Simulation summary

compound & symmetry & case & functional & remark & result & experiment \\
\hline
ordered Sr$_{0.5}$Ca$_{0.5}$H$_{2}$ & Pmc2$_{1}$, No. 26 & - & BLYP+D3(BJ) & - & calculated smallest direct gap 4.039 eV & - \\
magnesium plumbide & Fm-3m, No. 225 & - & DFT (r2SCAN) & - & lattice parameter a 6.823 Å & a = 6.836 Å (300 K) \\
LuScSi2O7 & C2 & neutral Lu interstitial, 33-atom cell & DFT (PBE) & - & M$_{tot}$ per cell 1 Bohr magnetons; maximum spin magnetic moment on a single atom 0.144 Bohr magnetons & - \\
RuNi & P4/mmm & (101) surface, 4.2 Å film & DFT (PBEsol) & doubtful: it includes the strain energy of another functional's geometry & surface formation energy 2.28 J/m² & - \\
2H-silicon carbide & P6$_{3}$mc, No. 186 & - & HSE06@PBE & - & calculated smallest direct gap 5.071 eV & SiC (3C, F-43m): smallest direct gap 6.0 eV (298 K) \\
indium arsenide & - & (110) film, ~9 Å thick, outermost As replaced by Sb & DFT (PBEsol) & - & average nearest-neighbor distance ⟨d$_{NN}$⟩ 2.651 Å; vertical height h between the lowest and highest atoms 7.533 Å; d$_{NN}$ between a substituted site and the rest of the film 2.763 Å & - \\
CoPt$_{2}$NiAl$_{4}$ & Amm2, No. 38 & neutral Co antisite on the Al site (site 1 of 2), (001) biaxial strain ε = +1.5% (indexed on the ordered crystal's axes), 32 atoms per cell & DFT (PBEsol) & - & near-Fermi-level density of states (DOS, window half-width ≈ 0.4 eV) 0.567 states/eV per atom; spin polarisation near the Fermi level -17.17 %; M$_{tot}$ per cell 3.086 Bohr magnetons; maximum spin magnetic moment on a single atom 1.401 Bohr magnetons & - \\
AsP & C2, No. 5 & sheet, 1 ML & HSEsol & - & calculated band gap 1.25 eV & bulk P0.5As0.5 (alloy, Cmce): band gap 0.26 eV (absorption edge from polarised infrared reflection) \\
rhombohedral cadmium metastannate & - & (11-20) facet, film 11.0 angstroms in thickness & DFT (PBEsol) & - & calculated smallest direct gap 1.104 eV & bulk CdSnO3 (ilmenite, R-3): band gap 3.07 eV \\
indium(I) chloride & Cmcm, No. 63 & (001) facet, film 13.4 angstroms in thickness & rSCAN & - & electron affinity (EA) 3.26 eV & - \\
ordered Hf$_{0.25}$Zr$_{0.75}$O$_{2}$ & I-42m, No. 121 & neutral Zr vacancy defect (site 1 of 2), 24-atom cell, μ$_{i}$ = μ$_{i}$(pure element) & DFT (PBE) & doubtful: it includes the strain energy of another functional's geometry & ΔE$_{f}$ 16.35 eV & - \\
AuSn$_{2}$ & Fm-3m, No. 225 & (111) facet, film 3.8 angstroms in thickness & PET-OMat-S (machine-learned potential) & - & surface formation energy 0.34 J/m² & - \\
ordered WGe$_{0.5}$Si$_{1.5}$ & P2/m, No. 10 & neutral Ge antisite on the Si site (next to 1 Ge, 4 Si and 5 W), 24-atom host supercell & DFT (PBEsol) & - & near-Fermi-level density of states (DOS, window half-width ≈ 0.4 eV) 0.167 states/eV per atom & - \\
AgNaO4Sc2 & C2/m & - & DFT-LDA & - & directional harmonic mean hole mass ⟨1/m$_{h}$*⟩⁻¹ 1.856 m0 & - \\
alpha-quartz SiO2 & P3121 & neutral O vacancy, 27-atom cell, Si-rich & PET-OMat-S (machine-learned potential) & - & ΔE$_{f}$ 1.12 eV & - \\
ordered BiSbSe$_{1.5}$Te$_{1.5}$ & Cm, No. 8 & (010) facet, film 4.2 angstroms in thickness & PET-OMAD-S+D3(BJ) (machine-learned potential) & - & surface formation energy 0.56 J/m² & - \\
Ni$_{2}$Cu$_{3}$ & Immm, No. 71 & (001) facet, film 19.0 angstroms in thickness & DFT (PBE) & doubtful & total magnetic moment per atom 0.12 Bohr magnetons per atom & - \\
IrPd$_{2}$NiGe$_{2}$ & P4/nmm, No. 129 & substitutional In on the Pd site (9-fold site), 12.5% In doping & DFT (PBEsol) & - & near-Fermi-level density of states (DOS, window half-width ≈ 0.4 eV) 0.357 states/eV per atom & - \\
BaSrHf2O6 & Cmmm & neutral Hf vacancy, 30-atom cell, from the pure elements & SevenNet-0+D3(BJ) (machine-learned potential) & - & ΔE$_{f}$ 16.84 eV & - \\
TiNb$_{2}$MoN$_{4}$ & Pmm2, No. 25 & neutral Mo vacancy defect, 32-atom host supercell & DFT (PBEsol) & - & mean outward NN displacement Δr around the defect 0.095 Å; largest atomic shift in the host crystal 0.128 Å & - \\
Co2PtPdSi4 & Pm & Au substituting for Co (next to 2 Co, 2 Pt and 6 Si), 1 in 8 & DFT (PBEsol) & - & substitution energy E$_{sub}$ 1.71 eV & - \\
BaGaGeH & Cm, No. 8 & substitutional La on the Ba site, 11.1% La doping, +4.5% biaxial strain in the (11-20) plane & DFT (PBE) & - & calculated HOMO-LUMO energy gap ΔE$_{HL}$ 0.000 eV & - \\
Fe$_{4}$Mn$_{2}$CoPt & P4/mmm, No. 123 & - & PET-OMat-S (machine-learned potential) & - & bulk modulus B 182 GPa & - \\
dhcp cobalt & - & (0001) facet, film 13.9 angstroms in thickness & rSCAN & - & near-Fermi-level density of states (DOS, window half-width ≈ 0.2 eV) 0.711 states/eV per atom; spin polarisation near the Fermi level -64.27 %; maximum spin magnetic moment on a single atom 1.945 Bohr magnetons & - \\
Al$_{2}$NP & P3m1, No. 156 & (11-20) facet, film 5.2 angstroms in thickness & DFT (PBE) & - & electron affinity (EA) 3.98 eV & - \\
FeB4 & Pnnm & (010) surface, 10.5 Å film & DFT (r2SCAN) & doubtful & near-Fermi-level density of states (DOS, window half-width ≈ 0.2 eV) 0.236 states/eV per atom & - \\
Bi$_{3}$SbS$_{2}$TeSe$_{3}$ & Cm, No. 8 & - & r²SCAN+D3(BJ) & - & average distance from Te to its 3 nearest neighbors 2.981 Å; average distance from Se to its 3 nearest neighbors 2.903 Å & - \\
BaMn$_{2}$P$_{2}$ & I4/mmm, No. 139 & (101) facet, film 3.6 angstroms in thickness & DFT (r2SCAN) & - & vacuum work function 3.69 eV & - \\
Sb2S3 & C2/m & sheet, 2 layers & PBE+D3(BJ) & - & average nearest-neighbor distance ⟨d$_{NN}$⟩ 2.504 Å; vertical height h between the lowest and highest atoms 15.66 Å; average layer-to-layer distance 9.021 Å & - \\
GaAl2As3 & Imm2 & (100) surface, 4.0 Å film & hybrid DFT (HSE06) & - & calculated band gap 2.57 eV & - \\
cubic perovskite calcium titanate & - & - & rigid-ion Morse (force field) & - & Voigt–Reuss–Hill shear modulus 105.1 GPa; Young's modulus (Voigt–Reuss–Hill average) 263.4 GPa; elastic stiffness c11 290.4 GPa; elastic stiffness c12 121.8 GPa; elastic stiffness c44 121.7 GPa; Hill-averaged Poisson ratio 0.253 & CaTiO3 (Pnma): shear modulus 106 GPa (ultrasonic interferometry); CaTiO3 (perovskite, Pnma): Poisson's ratio 0.25 \\
gold & - & (110) film, ~13 Å thick, outermost Au replaced by Pd & DFT-LDA & doubtful & near-Fermi-level density of states (DOS, window half-width ≈ 0.2 eV) 0.439 states/eV per atom & - \\